DFT results

Al4As3Sb (space group Amm2)
functional: PET-OMat-S (machine-learned potential)
remark: without LO-TO splitting
highest-frequency Γ mode without LO–TO splitting: 364 cm⁻¹

wurtzite AlAs
functional: LDA
remark: without LO-TO splitting
highest-frequency Γ mode without LO–TO splitting: 364 cm⁻¹
experiment: AlAs (zinc blende, F-43m): highest zone-centre phonon = 363 cm⁻¹ (Raman)